formula, symmetry, case, experimental value, method, remark, result
Cu4FeIn8Mn3O20, "P-6m2, hexagonal", -, -, r²SCAN+U, -, energy gain ΔE of the spin-spiral (SS) state vs. the lowest collinear state 11.2 meV per magnetic atom; spin-spiral wavelength λ 10 Å; deviation from collinearity of the nearest mutually rotated spins in the spin spiral 60 °; spin-spiral twist rate q 358 ° per nm
CrMg2Zr, "P2_1/m, monoclinic", -, -, r²SCAN, -, net spin moment 0.00 μ_B/atom
Al2S3, R-3c, -, -, derived from r²SCAN and from the RPA on formation and cohesion (on r²SCAN's orbitals), -, random-phase approximation energy of formation relative to the DFT value -0.12 eV atom⁻¹
Co2Zn3, "P4_132, cubic", -, -, r²SCAN, -, net spin moment 0.63 μ_B/atom
Ni2AlZr2N5, R3m, -, -, r²SCAN, the magnetic order is undecided, net spin moment 0.40 μ_B/atom
CaSi10N14, P3m1, (11-20) surface, -, r²SCAN, -, ionization potential 5.74 eV
Pt3Zr, "R-3m, rhombohedral", -, Pt3Zr (Pm-3m): volume = 15.88 Å³/atom (diffraction), r²SCAN, -, average volume per atom 16.3 Å³ per atom
CEuNi3Sm4, "Pmmm, orthorhombic", -, -, r²SCAN, -, average volume per atom 24.1 Å³ per atom